Computed values

According to PET-OMAD-S (machine-learned potential), W2SeO9 in Cmmm has a volume per atom of 14.0 Å3/atom.

At the PBE+D3(BJ) level, Sb2Te3 in R-3m shows a volume per atom of 31.5 Å3/atom. In experiments on it, the volume is 31.97 Å³/atom (302 K, diffraction).

At the PBE level, PbSi3C in C2/m (fixed SnSi3C cell) (remark: doubtful) shows an electronic density of states near the Fermi level (within about 0.2 eV) of 0.362 states/eV per atom.

According to PBE+D3(BJ), CdTeMoO6 in P-42_1m (biaxially strained by -1% in the (001) plane) has a lowest optical phonon frequency at Γ (imaginary shown as negative) of 42.41 cm^-1.

At the GFN1-xTB (tight binding) level, SnSi3Ge4 in P-4m2 (remark: doubtful: the gap is so narrow that the bands may be inverted) shows a m_e* of 0.28 m_e.

At the HSE06 level, zinc-blende GaN shows a calculated bandgap of 2.86 eV. As measured, it has a band gap of 3.24 eV (zincblende, 300 K, direct).

At the PET-OMAD-S (machine-learned potential) level, the indium selenide InSe in Pnnm shows a volume per atom of 25.6 Å3/atom.

According to PBE, MgZnSc4O8 in F-43m has a calculated bandgap of 3.66 eV.

At the PET-OMat-S (machine-learned potential) level, PtNiGeSi in Pmc2_1 (remark: without LO-TO splitting) shows a highest Γ-point phonon frequency of 370 cm^-1.

According to PBE, La2Au4AgAl intermetallic in R-3m has a heat of formation of -0.63 eV per atom.

According to PBE+D3(BJ), In2SeS in Pm (Pm chemical order, 61% hetero-pairs) has a relative energy vs. the Pm ordering with 50% heteroatomic pairs of -1.302 meV/atom.

At the RPBE level, ZrSe3 in P21/m shows a calculated minimum vertical band gap of 0.703 eV.